Computed values

| compound | symmetry | system | functional | remark | formation energy [eV per atom] | measured |
|---|---|---|---|---|---|---|
| Ge2 O6 Ti1 Zr1 | I4mm | - | PBEsol | - | -2.27 | - |
| H4 K2 Na2 S1 Se3 | Cm | - | PBE | - | -0.64 | - |
| Al1 C1 Ta1 Ti1 | P6_3mc | - | PBE | - | -0.70 | - |
| As2Se3 | R-3m | sheet, 1 layer | PET-OMAD-S+D3(BJ) (machine-learned potential) | - | -0.03 | - |
| PdTeSe | P213 | - | PET-OMAD-S (machine-learned potential) | - | -0.30 | - |
| Cu4ZnHgSi2Se8 | C2 | - | PBEsol | doubtful: it includes the strain energy of another functional's geometry | -0.30 | - |
| Hf1 O4 Sn1 | C2/m | - | r2SCAN | - | -2.77 | - |
| In2 Se1 Te1 | - | freestanding sheet | PBE | doubtful: it includes the strain energy of another functional's geometry | -0.42 | - |
| RuCo | P2/m | - | PBE | - | 0.17 | - |
| Ge1 Mg8 Si2 Sn1 | I4/mmm | - | MACE-MPA-0 (machine-learned potential) | - | -0.17 | - |
| Hf1 S4 Ti1 | P2_12_12 | - | PBE | - | -1.31 | - |
| Ge1 Pb3 Se4 | I4/mmm | - | LDA | - | -0.41 | - |
| B2 C1 Hg3 Ru9 | P-3m1 | - | PBE | - | 0.35 | - |
| PdNi2 | P-3m1 | - | PBE | - | 0.07 | - |
| Al1 Ga2 In1 S6 | R3 | - | PET-OMat-S+D3(BJ) (machine-learned potential) | - | -0.77 | - |
| As2 Br6 In3 Y1 | Fmmm | - | PBEsol | - | -0.71 | - |
| Pt2 S1 Te1 | R3m | - | PBE | doubtful: it includes the strain energy of another functional's geometry | -0.24 | - |
| pyrochlore La2Hf2O7 | - | - | r2SCAN | - | -3.95 | - |
| Mg2 S1 Se1 | P3m1 | - | PBE | - | -1.33 | - |
| Sn2GeTe6 | - | sheet | PBEsol | - | 0.01 | - |
| Li1 O3 Ta1 | C2/m | - | LAK | doubtful: it includes the strain energy of another functional's geometry | -2.96 | Li1 O3 Ta1 (rhombohedral, R3c): formation enthalpy = -2.935 eV/atom (powder, 298 K, oxide melt solution calorimetry with thermochemical cycle) |
| GeSiO4 | C2 | - | SevenNet-0 (machine-learned potential) | - | -2.17 | - |
| Mo1 S1 Te3 W1 | C2/m | - | rVV10 | - | -0.26 | - |
| Ga1 S3 Sb3 Se1 Te2 | Cm | - | r²SCAN+D3(BJ) | - | -0.28 | - |